{"compound": "TiTaAlC", "space_group": "P3̄m1, No. 164", "method": "r2SCAN", "mean density of states in a window of roughly ±0.2 eV centred on EF [states/eV per atom]": 0.263, "structural energy difference relative to the P63mc form [meV per atom]": 32.29}
{"compound": "ordered HgS₀.₈Te₀.₂", "space_group": "I4̄m2, No. 119", "method": "SCAN+rVV10", "remark": "doubtful: it includes the strain energy of another functional's geometry", "enthalpy of formation [eV/atom]": -0.17}
{"compound": "tungsten semicarbide", "space_group": "I4/mcm, No. 140", "lab value": "W2C (orthorhombic, Pbcn): band gap 0 eV (metallic, no gap)", "method": "HSE12s", "computed energy gap [eV]": 0.00}
{"compound": "TaPtTl", "space_group": "F-43m", "method": "PET-OMat-S (machine-learned potential)", "enthalpy of formation [eV/atom]": -0.06}
{"compound": "LiAg", "space_group": "R3̄m, No. 166", "method": "r2SCAN", "mean density of states in a window of roughly ±0.2 eV centred on EF [states/eV per atom]": 0.311, "average vF [10⁵ m/s]": 10.84, "unscreened plasma energy averaged over polarisation directions [eV]": 8.008, "free-carrier plasma energy in the ab plane [eV]": 8.490, "Drude ħω_p (c-axis component) [eV]": 6.946, "ρ × λ (directional average) [10⁻¹⁶ Ω m²]": 8.962}
{"compound": "rock-salt lead(II) selenide", "space_group": "Fm3̄m, No. 225", "system": "ε_biax = -1% in the (110) plane", "lab value": "unstrained PbSe (Fm-3m): volume 28.67 Å³/atom (298 K, diffraction)", "method": "r2SCAN+rVV10", "atomic volume [Å³/atom]": 28.6}
{"compound": "MoMnFeAl", "space_group": "P4mm, No. 99", "system": "+3.6% (100) biaxial strain, out-of-plane dimension fixed", "method": "MACE-MPA-0 (machine-learned potential)", "energy relative to the unstrained structure [meV per atom]": 33.77, "average in-plane stress (σxx + σyy)/2 (tensile > 0) [GPa]": 10.82}
{"compound": "ordered Ga₀.₂₅Al₀.₇₅As₀.₇₅Sb₀.₂₅", "space_group": "Cm, No. 8", "system": "ε_biax = -1.5% in the (100) plane", "method": "HSE06", "largest Al–ligand distance in the first coordination shell [angstrom]": 2.641, "lattice strain Δd/d0 of the (100) planes [%]": 0.746}
{"compound": "ordered Ba₀.₅Sr₀.₅Se₀.₅Te₀.₅", "space_group": "R3m, No. 160", "method": "r2SCAN", "enthalpy of formation [eV/atom]": -2.21}
{"compound": "Cr₄C₅", "space_group": "I4/m, No. 87", "method": "r2SCAN", "min. optical phonon freq. at Γ (imag. as negative) [1/cm]": -139.4}
{"compound": "PtPbAsO₆", "space_group": "P312, No. 149", "method": "r2SCAN", "remark": "without LO-TO splitting", "highest phonon wavenumber at q = 0 (without LO–TO splitting) [1/cm]": 660}
{"compound": "Sr₂TiAlO₆", "space_group": "Fm3̄m, No. 225", "method": "PBEsol", "min. optical phonon freq. at Γ (imag. as negative) [1/cm]": 141.0, "electron-phonon coupling parameter": 0.155, "electronic MFP λe (T = 300 K) [nm]": 7.491}